Calculated properties

Formula, Symmetry, Case, Method, Remark, E_vac − E_VBM [eV], lab value
(101̄0) 2H-AlP surface, -, 6.6 Å thick, LDA, -, 5.9, -
(001) wolframite-type ScNbO₄ surface, P2/c, 7.6 Å thick, PBEsol, -, 6.5, -
MoSeTe, P3̄m1, "two-dimensional structure, thickness 1 layer", PBE0@PBE, doubtful, 6.0, -
(112̄0) ordered AlP₀.₅As₀.₅ surface, P3m1, 4.0 Å thick, PBE, -, 5.8, -
(001) rutile TiO₂ surface, P4₂/mnm, 11.7 Å thick, LDA, -, 6.4, "ionisation energy 7.57 eV (single crystal, (001) face, UPS work function plus XPS valence-band edge)"
(112̄0) wurtzite InN surface, P6₃mc, 7.2 Å thick, r2SCAN, -, 5.4, -
(112̄0) CdPbSSe surface, R3m, 6.1 Å thick, HSE06@PBE, -, 5.6, -
LiOH, P4/nmm, "two-dimensional structure, 2 layers thick", rev-vdW-DF2, -, 5.2, -
cuprite (Cu₂O), -, "(111) face, 9.8 Å thick", r2SCAN, -, 4.8, "ionisation energy 5.78 eV ((111) face, 90 K, 6 eV laser photoemission)"
(001) rocksalt PbS surface, -, 15.0 Å thick, WC, -, 4.3, PbS (Fm-3m): ionisation energy 5 eV (photoemission threshold)
(112̄0) BiSb surface, R3m, 11.2 Å thick, PBE0@PBE, "doubtful: the step to a band edge, which was taken from another method's bands, may not hold here", 4.7, -
TlInS2-III, P63/mmc, "(11-20) surface, 5.7 Å film", PBEsol, -, 4.8, -